Computed values

Q: What does rVV10 give for HfMoTi<sub>2</sub>S<sub>8</sub> in P3m1?
A: The bulk elastic modulus is 44 GPa.

Task: estimate the BEEF-vdW result for AlGaS<sub>3</sub> in Cc.
Answer: bulk elastic modulus 33 GPa

Q: What does GGA-PBEsol give for MgCd5ZnTe7 in R3m?
A: The bulk elastic modulus is 41 GPa.

Task: estimate the GGA-PBEsol result for KMg<sub>4</sub>Bi<sub>3</sub> in R-3m.
Answer: bulk elastic modulus 26 GPa

Q: What does HSE give for ordered Sr<sub>1.5</sub>Ca<sub>0.5</sub>Ga in P4/mmm?
A: The bulk elastic modulus is 21 GPa.

Task: estimate the HISS+SOC result for Ba<sub>2</sub>Ag<sub>2</sub>SeTeH<sub>2</sub> in P4mm.
Answer: bulk elastic modulus 39 GPa

Task: estimate the r²SCAN result for Mo6AlSn in Pm-3.
Answer: bulk elastic modulus 234 GPa

Task: estimate the GGA-PBEsol result for SrCaBi<sub>3</sub> in C2/c.
Answer: bulk elastic modulus 40 GPa

Task: estimate the GGA-PBEsol result for ZrTi2CuCd2 in I4/mmm.
Answer: bulk elastic modulus 110 GPa

Task: estimate the LDA result for GaAl2PSb2 in P3m1.
Answer: bulk elastic modulus 64 GPa

Task: estimate the Stillinger-Weber (force field) result for Cd<sub>2</sub>HgZnSe<sub>4</sub> in P3m1.
Answer: bulk elastic modulus 56 GPa

Task: estimate the PET-OMAD-S (machine-learned potential) result for defect chalcopyrite cadmium thioaluminate in I-4.
Answer: bulk elastic modulus 41 GPa
As measured, CdAl2S4 (I-4) has a bulk modulus of 44.6 GPa (powder, high-pressure X-ray diffraction).